DFT results

Co3NCl2I (space group Pm)
functional: DFT (LDA)
magnetic moment per atom: 0.49 Bohr magnetons per atom

cubic manganese hexafluorozirconate (space group Fm-3m), biaxially strained by -0.5% in the (001) plane
functional: DFT-r2SCAN
magnetic moment per atom: 0.62 Bohr magnetons per atom

CoPdAg2In (space group P3m1), +2.4% biaxial strain in (0001), no Poisson relaxation
functional: DFT-r2SCAN
magnetic moment per atom: 0.43 Bohr magnetons per atom

PdNi4 (space group I4/m)
functional: DFT-HSE06
remark: doubtful: it relaxed to a cell whose proportions differ from the given one's by over 8%
magnetic moment per atom: 0.73 Bohr magnetons per atom

Mn3FeAl6 (space group Amm2)
functional: AM05
magnetic moment per atom: 0.44 Bohr magnetons per atom

Ni7Ge (space group Fm-3m), biaxially strained by +2.4% in the (001) plane
functional: r²SCAN+rVV10
magnetic moment per atom: 0.47 Bohr magnetons per atom

CoNi5 (space group Cmmm), lattice parameters set to CoCu5 values
functional: vdW-DF-cx
magnetic moment per atom: 0.83 Bohr magnetons per atom

Sc5Co4Pt (space group P4/mmm)
functional: r²SCAN+rVV10
magnetic moment per atom: 0.13 Bohr magnetons per atom

CsCoS2 (space group Immm)
functional: TM
magnetic moment per atom: 0.83 Bohr magnetons per atom

VSn3O8 (space group Immm)
functional: HSEsol
magnetic moment per atom: 0.08 Bohr magnetons per atom

MnHgSeTe (space group P3m1)
functional: r²SCAN+SOC
remark: not the ground state
magnetic moment per atom: 1.25 Bohr magnetons per atom

FeCoNi3 (space group Cm)
functional: AM05
magnetic moment per atom: 1.23 Bohr magnetons per atom

BaNi2Sn2O7 (space group I4/mmm)
functional: optPBE-vdW
remark: not the ground state
magnetic moment per atom: 0.33 Bohr magnetons per atom

CrNb2CN2 (space group Immm), biaxially strained by -3% in the (010) plane
functional: DFT-PBEsol
magnetic moment per atom: 0.00 Bohr magnetons per atom

CrAg3Se4 (space group P-43m)
functional: PBEsol+SOC
magnetic moment per atom: 0.14 Bohr magnetons per atom

PtNi3O6 (space group R3)
functional: BLYP+U
magnetic moment per atom: 0.01 Bohr magnetons per atom

inverse Heusler Fe2NiGa
functional: DFT-PBEsol
magnetic moment per atom: 1.19 Bohr magnetons per atom
experiment: saturation moment per atom = 1.222 μB (inverse Heusler, Hg2CuTi type, SQUID magnetometry)

Fe5Al4Si (space group P4/mmm), +3% biaxial strain in (110), no Poisson relaxation
functional: TM
magnetic moment per atom: 0.20 Bohr magnetons per atom

Au2CrInO4 (space group C2/m)
functional: r²SCAN0
remark: not the ground state
magnetic moment per atom: 0.00 Bohr magnetons per atom

L12 FePd3, at a pressure of 5 GPa
functional: WC
magnetic moment per atom: 1.08 Bohr magnetons per atom
experiment: FePd3 (Cu3Au type, Pm-3m) at ambient pressure: saturation moment per atom = 1.09 μB (0 K, ordered state)

CoZn3 (space group I4/mmm), on the lattice of CoPt3
functional: WC
magnetic moment per atom: 0.22 Bohr magnetons per atom

BaCrNiAs2 (space group I-4m2)
functional: DFT-r2SCAN
remark: doubtful
magnetic moment per atom: 0.40 Bohr magnetons per atom

Sc3VO4Br4 (space group Fmm2), at a pressure of 3 GPa
functional: r²SCAN+D3(BJ)
magnetic moment per atom: 0.17 Bohr magnetons per atom

IrCo2Al2Ga (space group I4/mmm)
functional: PBEsol+SOC
magnetic moment per atom: 0.06 Bohr magnetons per atom